Calculated properties

formula & space group & functional & remark & volume [Å³ per atom] & experimental value \\
\hline
SnP₂S₆ & R3 & BLYP & it relaxed far from the starting structure & 46 & - \\
Na3As-type Na₃Sb & - & LDA & - & 27 & volume = 29.48 Å³/atom (diffraction) \\
Cs₂KMnF₆ & Fm3̄m & BEEF-vdW & - & 20 & - \\
Pd₂Al & Pnma & r2SCAN+D3 & - & 14 & - \\
FeO & Fm-3m & LAK & - & 10 & volume = 10.12 Å³/atom (298 K, diffraction) \\
cubic Cs₂AgBiBr₆ & - & r2SCAN+rVV10 & - & 35 & - \\
V₂GeC & P6₃/mmc & PBEsol & - & 12 & - \\
CsTa₃O₆(SeO₃)₂ & P3̄m1 & rev-vdW-DF2 & - & 16 & volume = 15.47 Å³/atom (293 K, diffraction) \\
Ba₆SbB₃S₁₂ & P2₁/c & RPBE & it relaxed far from the starting structure & 28 & volume = 25.59 Å³/atom (293 K, diffraction) \\
KSbSe₂ & P1̄ & PBE0 & - & 34 & volume = 30.48 Å³/atom (diffraction) \\
Mn2ZnAs2 & P-3m1 & r2SCANh & - & 20 & volume = 19.13 Å³/atom (diffraction) \\
K₂Si₂O₅ & Cc & PBE & - & 16 & volume = 15.15 Å³/atom (150 K, diffraction) \\
L21 Co₂TiAl & - & PBEsol & - & 12 & - \\
AlB2-type YB₂ & - & LDA & - & 12 & volume = 11.98 Å³/atom (diffraction) \\
columbite-type NiNb₂O₆ & - & HSE06+D3 & D3 may have made this false & 11 & volume = 11.16 Å³/atom (diffraction) \\
Heusler Ni₂ZrAl & - & revPBE & - & 15 & - \\
K₂EuSiSe₅ & P2₁/c & vdW-DF-cx & - & 28 & volume = 28.44 Å³/atom (171 K, diffraction) \\
CsInTe₂ & C2/c & BEEF-vdW & - & 47 & volume = 42.56 Å³/atom (293 K, diffraction) \\
Pd₂MnSn & Fm3̄m & MACE-MPA-0 (a learned potential that was trained on PBE), at its own relaxed structure and not DFT's & - & 17 & volume = 16.25 Å³/atom (diffraction) \\
Sr₃Cu₂Sc₂O₅S₂ & I4/mmm & PBE & - & 16 & volume = 15.42 Å³/atom (diffraction) \\
Fe2Mo3O8 & P63mc & vdW-DF3-opt2 & - & 11 & volume = 11.16 Å³/atom (diffraction) \\
ScCu2 & I4/mmm & PBE & - & 15 & - \\
perovskite NdScO₃ & - & rVV10 & - & 13 & volume = 12.91 Å³/atom (diffraction) \\
thiospinel MnCr₂S₄ & - & r2SCAN+rVV10 & - & 18 & volume = 18.45 Å³/atom (diffraction) \\
Pb₂VO₂(SeO₃)₂Cl & P2₁ & vdW-DF2 & - & 17 & volume = 15.75 Å³/atom (293 K, diffraction) \\
Ru2TiSi & Fm-3m & r2SCAN+D4 & - & 13 & - \\
pseudo-hollandite TlCr₅Se₈ & - & r2SCAN & - & 22 & volume = 20.76 Å³/atom (diffraction) \\
B2 YMg & Pm-3m & vdW-DF-cx & - & 27 & volume = 27.65 Å³/atom (diffraction) \\
hcp Y & - & r2SCAN0 & - & 34 & volume = 33.18 Å³/atom (diffraction) \\
iridarsenite (IrAs₂) & - & rVV10 & - & 19 & volume = 17.34 Å³/atom (diffraction) \\
KH & Fm-3m & PET-OMATPES (a learned potential that was trained on r2SCAN), at its own relaxed structure and not DFT's & - & 23 & volume = 23.15 Å³/atom (diffraction) \\
NaCl-type YbS & - & PBE0 & - & 23 & volume = 22.87 Å³/atom (diffraction) \\